Li4IrPt3 in #187; r2SCAN; volume per atom: 13.5 Å3/atom
Na3HoCl6 in #148, non-spin-polarized; r2SCAN; volume per atom: 26.6 Å3/atom; vs measured: Na3HoCl6 (P21/c): volume 25.39 Å³/atom (293 K, diffraction)
K2Be2O3 in #166; r2SCAN+rVV10; volume per atom: 13.9 Å3/atom
MgIn2 in P-3m1; r2SCAN; volume per atom: 24.4 Å3/atom